TcK₄O₄ (C2/m) / r2SCAN shifted to the HSE06 gap / RI (long-wavelength limit): 1.86 / electronic contribution to the dielectric constant: 3.45 / refractive index at a wavelength of 589 nm: 1.94 / Δn (long-wavelength limit): 0.209 / Δn at 589 nm: 0.286 / threshold energy for direct absorption of 1 per micrometer: 2.17 eV
75R-SiC (R3m) / r2SCAN shifted to the HSE06 gap / RI (long-wavelength limit): 2.50 / electronic contribution to the dielectric constant: 6.24 / refractive index at a wavelength of 589 nm: 2.57 / Δn (long-wavelength limit): 0.038 / Δn at 589 nm: 0.045 / Abbe number: 31 [experiment: SiC (4H, P63mc): refractive index 2.6; SiC (75-layer polytype, R3m): size of the birefringence 0.0409 (doped, at 584 nm, interference fringes in a prism); SiC (phase not stated): electronic permittivity 6.7 (approximate)]
IrCuBa₂O₆ (I4/mmm) / r2SCAN shifted to the HSE06 gap / RI (long-wavelength limit): 2.75 / electronic contribution to the dielectric constant: 7.58 / refractive index at a wavelength of 589 nm: 3.51 / Δn (long-wavelength limit): 0.436 / Δn at 589 nm: 1.060 / threshold energy for direct absorption of 1 per micrometer: 1.95 eV
Rb2NaCmF6 (I4/m) / r2SCAN shifted to the HSE06 gap / RI (long-wavelength limit): 1.47 / electronic contribution to the dielectric constant: 2.15 / refractive index at a wavelength of 589 nm: 1.47 / Δn (long-wavelength limit): 0.002 / Δn at 589 nm: 0.002 / Abbe number: 86
C24H18Cl2N4O2 (P-1) / r2SCAN+rVV10 shifted to the HSE06 gap / RI (long-wavelength limit): 2.11 / electronic contribution to the dielectric constant: 4.44 / refractive index at a wavelength of 589 nm: 2.66 / Δn (long-wavelength limit): 0.973 / Δn at 589 nm: 2.081 / threshold energy for direct absorption of 1 per micrometer: 1.97 eV
NbAgK₂O₄ (I4̄) / r2SCAN shifted to the HSE06 gap / RI (long-wavelength limit): 1.80 / electronic contribution to the dielectric constant: 3.26 / refractive index at a wavelength of 589 nm: 1.84 / Δn (long-wavelength limit): 0.017 / Δn at 589 nm: 0.019 / Abbe number: 33
Ba₆P₃Br₂Cl (P3̄m1) / r2SCAN+rVV10 shifted to the HSE06 gap / RI (long-wavelength limit): 2.31 / electronic contribution to the dielectric constant: 5.34 / refractive index at a wavelength of 589 nm: 2.67 / Δn (long-wavelength limit): 0.020 / Δn at 589 nm: 0.049 / threshold energy for direct absorption of 1 per micrometer: 1.88 eV
PuY₃Li₄Te₈ (R3̄m) / r2SCAN+rVV10 shifted to the HSE06 gap / RI (long-wavelength limit): 2.78 / electronic contribution to the dielectric constant: 7.70 / refractive index at a wavelength of 589 nm: 3.18 / Δn (long-wavelength limit): 0.158 / Δn at 589 nm: 0.376 / threshold energy for direct absorption of 1 per micrometer: 1.49 eV
NbLi₆CsO₆ (R3̄m) / r2SCAN shifted to the HSE06 gap / RI (long-wavelength limit): 1.89 / electronic contribution to the dielectric constant: 3.57 / refractive index at a wavelength of 589 nm: 1.93 / Δn (long-wavelength limit): 0.044 / Δn at 589 nm: 0.047 / Abbe number: 35
Al₃SnB₄O₁₂ (R32) / r2SCAN shifted to the HSE06 gap / RI (long-wavelength limit): 2.20 / electronic contribution to the dielectric constant: 4.84 / refractive index at a wavelength of 589 nm: 1.64 / Δn (long-wavelength limit): 0.057 / Δn at 589 nm: 0.140 / threshold energy for direct absorption of 1 per micrometer: 1.08 eV
ZnO (P6₃mc) / r2SCAN shifted to the HSE06 gap / RI (long-wavelength limit): 1.95 / electronic contribution to the dielectric constant: 3.81 / refractive index at a wavelength of 589 nm: 2.07 / Δn (long-wavelength limit): 0.005 / Δn at 589 nm: 0.001 / threshold energy for direct absorption of 1 per micrometer: 2.47 eV [experiment: ZnO (hexagonal, P63mc): size of the birefringence 0.016 (at 589 nm); ZnO (wurtzite, P63mc): refractive index 2.029 (300 K, one of two principal indices), electronic permittivity 3.74]
Ba2ZnMoO6 (Fm-3m) / r2SCAN shifted to the HSE06 gap / RI (long-wavelength limit): 2.25 / electronic contribution to the dielectric constant: 5.05 / refractive index at a wavelength of 589 nm: 2.34 / Abbe number: 17 / threshold energy for direct absorption of 1 per micrometer: 3.87 eV / calculated optical absorption onset relative to E_g: 0.24 eV
Mn2O3F (Amm2) / r2SCAN+U shifted to the HSE06 gap / RI (long-wavelength limit): 2.51 / electronic contribution to the dielectric constant: 6.28 / refractive index at a wavelength of 589 nm: 2.95 / Δn (long-wavelength limit): 0.072 / Δn at 589 nm: 0.622 / threshold energy for direct absorption of 1 per micrometer: 2.33 eV
CeBr₄ (P2/c) / r2SCAN+rVV10 shifted to the HSE06 gap / RI (long-wavelength limit): 2.12 / electronic contribution to the dielectric constant: 4.51 / refractive index at a wavelength of 589 nm: 2.48 / Δn (long-wavelength limit): 0.174 / Δn at 589 nm: 0.323 / threshold energy for direct absorption of 1 per micrometer: 2.26 eV
NpAuKS₃ (Cmcm) / r2SCAN+rVV10 shifted to the HSE06 gap / RI (long-wavelength limit): 2.53 / electronic contribution to the dielectric constant: 6.39 / refractive index at a wavelength of 589 nm: 2.96 / Δn (long-wavelength limit): 0.421 / Δn at 589 nm: 0.878 / threshold energy for direct absorption of 1 per micrometer: 2.05 eV
Tm₃PrS₆ (P2₁/m) / r2SCAN shifted to the HSE06 gap / RI (long-wavelength limit): 2.49 / electronic contribution to the dielectric constant: 6.22 / refractive index at a wavelength of 589 nm: 2.66 / Δn (long-wavelength limit): 0.023 / Δn at 589 nm: 0.034 / threshold energy for direct absorption of 1 per micrometer: 2.47 eV
W₄NdNa₅O₁₆ (I4₁/a) / r2SCAN shifted to the HSE06 gap / RI (long-wavelength limit): 1.82 / electronic contribution to the dielectric constant: 3.32 / refractive index at a wavelength of 589 nm: 1.85 / Δn (long-wavelength limit): 0.004 / Δn at 589 nm: 0.004 / Abbe number: 39 [experiment: refractive index 1.75 (tetragonal)]
ScBr₂Cl (C2/m) / r2SCAN+rVV10 shifted to the HSE06 gap / RI (long-wavelength limit): 1.93 / electronic contribution to the dielectric constant: 3.73 / refractive index at a wavelength of 589 nm: 1.99 / Δn (long-wavelength limit): 0.075 / Δn at 589 nm: 0.090 / Abbe number: 21
C₁₄H₁₂F₂N₆O₂S (P1̄) / r2SCAN+rVV10 shifted to the HSE06 gap / RI (long-wavelength limit): 1.76 / electronic contribution to the dielectric constant: 3.09 / refractive index at a wavelength of 589 nm: 1.80 / Δn (long-wavelength limit): 0.280 / Δn at 589 nm: 0.314 / Abbe number: 23
NdBO3 (Pnma) / r2SCAN shifted to the HSE06 gap / RI (long-wavelength limit): 1.84 / electronic contribution to the dielectric constant: 3.39 / refractive index at a wavelength of 589 nm: 1.86 / Δn (long-wavelength limit): 0.070 / Δn at 589 nm: 0.073 / Abbe number: 57 [experiment: refractive index 1.903 (at 589 nm, greatest principal value)]
NbK₂Br₆ (P2₁/c) / r2SCAN+rVV10 shifted to the HSE06 gap / RI (long-wavelength limit): 2.06 / electronic contribution to the dielectric constant: 4.25 / refractive index at a wavelength of 589 nm: 1.92 / Δn (long-wavelength limit): 0.068 / Δn at 589 nm: 0.080 / threshold energy for direct absorption of 1 per micrometer: 1.45 eV
AgSe2Br6 (P-1) / r2SCAN+rVV10 shifted to the HSE06 gap / RI (long-wavelength limit): 3.24 / electronic contribution to the dielectric constant: 10.5 / Δn (long-wavelength limit): 1.470 / Δn at 589 nm: 2.517 / threshold energy for direct absorption of 1 per micrometer: 0.89 eV / calculated optical absorption onset relative to E_g: 0.18 eV
SnMgK₂Te₄ (I4̄2m) / r2SCAN+rVV10 shifted to the HSE06 gap / RI (long-wavelength limit): 2.56 / electronic contribution to the dielectric constant: 6.56 / refractive index at a wavelength of 589 nm: 2.93 / Δn (long-wavelength limit): 0.250 / Δn at 589 nm: 0.348 / threshold energy for direct absorption of 1 per micrometer: 2.39 eV
Fr4MnSb2Cl12 (R-3m) / r2SCAN+U+rVV10 shifted to the HSE06 gap / RI (long-wavelength limit): 1.91 / electronic contribution to the dielectric constant: 3.65 / refractive index at a wavelength of 589 nm: 1.98 / Δn (long-wavelength limit): 0.010 / Δn at 589 nm: 0.015 / Abbe number: 18
ScAgCaTe₃ (Cmcm) / r2SCAN+rVV10 shifted to the HSE06 gap / RI (long-wavelength limit): 3.14 / electronic contribution to the dielectric constant: 9.88 / refractive index at a wavelength of 589 nm: 3.92 / Δn (long-wavelength limit): 0.074 / Δn at 589 nm: 0.443 / threshold energy for direct absorption of 1 per micrometer: 1.28 eV
fluorite UO₂ / r2SCAN+U shifted to the HSE06 gap / RI (long-wavelength limit): 2.24 / electronic contribution to the dielectric constant: 5.03 / refractive index at a wavelength of 589 nm: 2.36 / threshold energy for direct absorption of 1 per micrometer: 2.47 eV / calculated optical absorption onset relative to E_g: 0.00 eV / threshold energy for direct absorption of 10 per micrometer: 3.17 eV [experiment: refractive index 2.35 (fluorite), electronic permittivity 5.1 (optical reflectivity)]
Sc₂Nd₂BaO₇ (P4₂/mnm) / r2SCAN shifted to the HSE06 gap / RI (long-wavelength limit): 2.01 / electronic contribution to the dielectric constant: 4.05 / refractive index at a wavelength of 589 nm: 2.05 / Δn (long-wavelength limit): 0.012 / Δn at 589 nm: 0.012 / Abbe number: 40
AmLiCl₄ (I4₁/a) / r2SCAN shifted to the HSE06 gap / RI (long-wavelength limit): 1.80 / electronic contribution to the dielectric constant: 3.25 / refractive index at a wavelength of 589 nm: 1.84 / Δn (long-wavelength limit): 0.046 / Δn at 589 nm: 0.062 / Abbe number: 24
UAgI₆ (P3̄1m) / r2SCAN+rVV10 shifted to the HSE06 gap / RI (long-wavelength limit): 2.40 / electronic contribution to the dielectric constant: 5.75 / refractive index at a wavelength of 589 nm: 2.51 / Δn (long-wavelength limit): 0.121 / Δn at 589 nm: 0.365 / threshold energy for direct absorption of 1 per micrometer: 1.58 eV
Bi₂Pb₂Se₅ (P3̄m1) / r2SCAN shifted to the HSE06 gap + spin-orbit coupling / RI (long-wavelength limit): 4.75 / electronic contribution to the dielectric constant: 22.5 / refractive index at a wavelength of 589 nm: 5.08 / Δn (long-wavelength limit): 0.310 / Δn at 589 nm: 0.223 / threshold energy for direct absorption of 1 per micrometer: 0.51 eV
PtK₂F₈ (C2/m) / r2SCAN shifted to the HSE06 gap / RI (long-wavelength limit): 1.60 / electronic contribution to the dielectric constant: 2.56 / refractive index at a wavelength of 589 nm: 1.65 / Δn (long-wavelength limit): 0.155 / Δn at 589 nm: 0.230 / threshold energy for direct absorption of 1 per micrometer: 1.67 eV
Cu₆PS₅Br (R3c) / r2SCAN shifted to the HSE06 gap / RI (long-wavelength limit): 2.66 / electronic contribution to the dielectric constant: 7.09 / refractive index at a wavelength of 589 nm: 2.88 / Δn (long-wavelength limit): 0.010 / Δn at 589 nm: 0.012 / threshold energy for direct absorption of 1 per micrometer: 2.62 eV